optB88-vdW predicts that Ru2CuAl (Fm-3m) has an electronic DOS in a window of about ±0.2 eV centered on the Fermi energy of 1.201 states/eV per atom and a mean Fermi velocity ⟨vF⟩ of 3.592 10⁵ m/s. PET-MAD-S 1.6 (machine-learned potential) predicts that cubic K3Bi (Fm-3m) has a cell volume per atom of 39.5 Å³/atom. When K3Bi (P63/mmc) is measured, the volume is 45.17 Å³/atom (diffraction). PBEsol predicts that hexagonal LiO (P63/mmc) (at 1.5 GPa) (remark: without LO-TO splitting) has a highest-frequency Γ mode without LO–TO splitting of 831 cm-1. Experimentally, LiO (P63/mmc) at ambient pressure has a highest zone-centre phonon of 790 cm⁻¹ (powder, Raman). GFN1-xTB (tight binding) gives ordered Si0.5Ge0.25Sn0.25 (P-4m2, #115) (-0.5% biaxial strain in the (001) plane) a strain energy of 0.383 meV atom⁻¹ and a mean in-plane normal stress in the tension-positive convention of -0.433 GPa. PBEsol gives K2PtBr4 (P4/mmm) (-2% biaxial strain in the (001) plane) an effective mass of electrons of 0.62 m₀. LDA gives ZrCoSb (F-43m, #216) (on the lattice of TiCoSb) a net magnetization of 0.00 μB per atom. PET-OMat-S (machine-learned potential) gives Cu2RhAg (P3m1, #156) a G_VRH of 49.38 GPa, a Young's modulus (Voigt–Reuss–Hill average) of 133.0 GPa, an elastic tensor component C11 of 231.4 GPa, an elastic tensor component C12 of 123.2 GPa, an elastic tensor component C13 of 91.42 GPa and an elastic tensor component C33 of 230.4 GPa. PBEsol predicts that rock-salt CaS (Fm-3m) (at 2 GPa) (remark: without LO-TO splitting) has a highest-frequency Γ mode without LO–TO splitting of 246 cm-1. Experimentally, CaS (Fm-3m) at ambient pressure has a highest zone-centre phonon of 229 cm⁻¹ (single crystal, infrared reflection). MACE-MPA-0 (machine-learned potential) gives HfRuN (P3m1, #156) (remark: without LO-TO splitting) a highest-frequency Γ mode without LO–TO splitting of 283 cm-1. PBEsol predicts that CdTe has a cell volume per atom of 33.9 Å³/atom. As measured, it has a volume of 34.01 Å³/atom (diffraction). PBE predicts that BeZnS2 (P-4m2, #115) (-3.6% uniaxial strain along [001]) has a cell volume per atom of 17.0 Å³/atom. PBEsol+SOC gives AlBPSb (P3m1, #156) (+2.4% uniaxial strain along [0001]) a calculated minimum direct band gap of 1.103 eV. LDA predicts that MoGeSi (I4mm, #107) has a ρλ product along [001] of 42.05 10⁻¹⁶ Ω m². PBEsol predicts that zhangpeishanite (BaFCl) has an a of 4.359 Å, a c of 7.188 Å, a ρ_calc of 4.664 g/cc, a mean NN distance of 2.815 Å, a minimum first-shell coordination distance d_min of Cl of 3.175 Å and a distance from chlorine to the furthest atom in its first coordination sphere of 3.341 Å. In the lab, it shows a = 4.416, c = 7.248 Å (diffraction) and a density of 4.51 g/cm³ (tetragonal, 291 K). PET-OMAD-S (machine-learned potential) gives YTlTe2 (R-3m, #166) an elastic tensor component C44 of 27.90 GPa, a Poisson's ratio from the Hill-averaged bulk and shear moduli of 0.260, an aggregate compressional wave velocity VP of 3.002 km s⁻¹, a transverse wave speed cT in a polycrystalline solid of 1.710 km s⁻¹ and a θD from elastic constants of 176.6 K. PET-MAD-S 1.6 (machine-learned potential) predicts that Si2As2O (Cmc21, #36) (remark: without LO-TO splitting) has a highest-frequency Γ mode without LO–TO splitting of 895 cm-1. PBEsol gives AlN (+1% uniaxial strain along [11-20]) an average lateral strain of -0.259 %. revPBE predicts that WNbC2 (Pmm2, #25) has an electronic DOS in a window of about ±0.2 eV centered on the Fermi energy of 0.609 states/eV per atom and a mean Fermi velocity ⟨vF⟩ of 3.644 10⁵ m/s. r2SCAN gives PdAuGaSb (P3m1, #156) (on the lattice of PdAuSnSb) a calculated bandgap energy of 0.00 eV. revPBE gives NaNSiO (R3m) a cell volume per atom of 18.9 Å³/atom. PET-OMAD-S (machine-learned potential) gives CSi5 (I-4m2, #119) an E_f of 0.19 eV atom⁻¹. PBEsol predicts that Nb6SnPb (Pm-3, #200) (remark: doubtful) has an electronic DOS in a window of about ±0.4 eV centered on the Fermi energy of 1.029 states/eV per atom. PBE gives L12 MgAg3 (Pm-3m) (-0.8% biaxial strain in the (001) plane) an electronic DOS in a window of about ±0.2 eV centered on the Fermi energy of 0.284 states/eV per atom, a mean Fermi velocity ⟨vF⟩ of 12.55 10⁵ m/s and a mean in-plane normal stress in the tension-positive convention of -0.559 GPa. PET-MAD-S 1.6 (machine-learned potential) predicts that cubic diamond (C) (+1% biaxial strain in the (001) plane) has a lattice thermal conductivity at room temperature, averaged over x, y and z of 2069 W/m-K, a lattice thermal conductivity perpendicular to the c axis at room temperature of 2077 W/m-K, a c-axis lattice thermal conductivity at room temperature of 2054 W/m-K and an orientation-averaged phonon thermal conductivity at room temperature for isotopically pure material of 2891 W/m-K. In the lab, unstrained C (Fd-3m) shows a thermal conductivity of 2200 W/(m K) (300 K). In the lab, unstrained C (diamond, Fd-3m) shows a thermal conductivity of 2000 W/(m K) (293 K) and a thermal conductivity of 2100 W/(m K) (typical value). PET-OMAD-S (machine-learned potential) gives W2Si3 (I4/mmm, #139) a cell volume per atom of 13.6 Å³/atom. PBE gives TiNbCN (Pmm2) an electronic DOS in a window of about ±0.2 eV centered on the Fermi energy of 0.798 states/eV per atom and a mean Fermi velocity ⟨vF⟩ of 2.486 10⁵ m/s. PBEsol predicts that MgGeN2 (P3m1, #156) (-3% biaxial strain in the (0001) plane) has a calculated minimum direct band gap of 0.508 eV. In the lab, MgGeN2 (Pna21) shows a band gap of 4.28 eV (film, optical transmittance). PW91 predicts that TaCoCuAl (P4mm, #99) has a bulk resistivity × MFP, basal plane of 8.930 10⁻¹⁶ Ω m² and a ρλ product along [001] of 28.25 10⁻¹⁶ Ω m². WC predicts that low quartz (SiO2) (+0.5% biaxial strain in the (0001) plane) has a strain energy of 0.163 meV atom⁻¹ and a mean in-plane normal stress in the tension-positive convention of 0.415 GPa. r2SCAN+D3(BJ)-ATM+SOC predicts that Ti2NbMoN4 (Cmmm, #65) (remark: doubtful: it includes the strain energy of another functional's geometry) has an E_f of -1.34 eV atom⁻¹. GW (G₀W₀@PBE) gives tetragonal PbTiO3 (P4mm, #99) (at 5 GPa) a calculated bandgap energy of 3.26 eV. optB88-vdW predicts that rock-salt BaSe (Fm-3m) (at 1.5 GPa) has a hole effective mass mh* harmonically averaged over directions of 0.425 m₀.